Calculated properties

Hg3STe2 (Imm2), on the lattice of Cd3STe2 / HSE06 / theoretical energy band gap 0.00 eV
K2NiF4-type Ba2ZrO4, external pressure of 3 GPa / r2SCAN+D3(BJ) / ε(0) 29.7
Rb2MgI2Cl2 (No. 139) / r2SCAN / me* 0.38 m_0
CdIn4P4Se (R3m), +1.2% shear strain between [1-100] and [11-20] / SevenNet-0 (machine-learned potential) (remark: without LO-TO splitting) / highest optical phonon frequency at Γ 318 cm⁻¹
MgPb3O4 (No. 215) / r2SCAN / ρ_calc 7.794 g/cm3 / average nearest-neighbour interatomic distance 2.171 Å / cell parameter a 5.328 Å / average of the 4 shortest interatomic distances from the Pb site 2.417 Å
Ga7P3As2Sb2 (No. 160), sheared by +3.6% between the [11-20] and [0001] axes / r2SCAN (remark: without LO-TO splitting) / highest optical phonon frequency at Γ 365 cm⁻¹
Na2HfCl4Br2 (No. 87) / PET-OMAD-S (machine-learned potential) (remark: without LO-TO splitting) / highest optical phonon frequency at Γ 300 cm⁻¹
rutile TiO2 / HSE06 / volume per atom 10.3 A^3/atom [experiment: volume = 10.41 Å³/atom (diffraction)]
RuPt2 (No. 164) / LAK / theoretical energy band gap 0.00 eV
MgTiCuZn (No. 216), external pressure of 20 GPa / r2SCAN / lowest zone-centre optic mode frequency (negative when imaginary) 169.2 cm⁻¹
Nb2IrPt5 (No. 139), -1% uniaxial strain parallel to [100] / r2SCAN / lattice parameter c 8.054 Å / ρ_calc 18.16 g/cm3 / average nearest-neighbour interatomic distance 2.756 Å / shortest Ir–neighbor distance in the first coordination shell 2.756 Å / maximum distance from Ir to its first-shell neighbors 2.810 Å / mean transverse normal strain 0.314 %
MgLaNi2Ge2 (P-3m1) / PBEsol / in-plane ρλ product 10.51 10⁻¹⁶ Ω m² / bulk resistivity × MFP, c direction 17.86 10⁻¹⁶ Ω m² / Voigt-Reuss-Hill Poisson ratio ν_VRH 0.276 / polycrystalline longitudinal sound velocity 5.095 km/s / aggregate shear-wave velocity VS 2.832 km/s / Debye temperature from elastic wave velocities 363.5 K
Li8SF6 (No. 148) / AK13 / theoretical minimum direct energy gap 8.897 eV
InNiBi (No. 216) / PBEsol / bulk modulus B0 85 GPa
BaAuSn (No. 44) / PET-OMat-S (machine-learned potential) / formation energy -0.73 eV/atom
MgYSn2 (No. 123), sheared by +2.25% between the [001] and [110] axes / LDA / D(E) averaged from about 0.2 eV below to about 0.2 eV above EF 0.460 states/eV per atom / mean Fermi velocity ⟨vF⟩ 6.869 10⁵ m/s / strain energy per atom 1.243 meV/atom / σ_shear 0.749 GPa
Zr6Si2Al (No. 189) / PBEsol / volume per atom 19.7 A^3/atom
CdSnS2 (No. 186) / r2SCAN+rVV10 / me* 0.34 m_0
SrSn5Te6 (No. 12) / mTASK / theoretical energy band gap 0.79 eV
Mg2SnPb3As4 (No. 6) / PBEsol / mean interatomic distance between tin and its 3 nearest neighbouring atoms 2.751 Å / mean interatomic distance between lead and its 3 nearest neighbouring atoms 2.844 Å
ordered K0.5Na0.5ZnP (No. 164) / r2SCAN / volume per atom 21.8 A^3/atom
ZnGeO3 ilmenite / PBEsol (remark: without LO-TO splitting) / highest optical phonon frequency at Γ 676 cm⁻¹
Mg3Cd3Se2Te4 (No. 156), under biaxial strain of -0.5% in the (0001) plane / HSE06 / theoretical minimum direct energy gap 1.724 eV
SnAs3 (No. 25) / HSEsol / D(E) averaged from about 0.2 eV below to about 0.2 eV above EF 0.241 states/eV per atom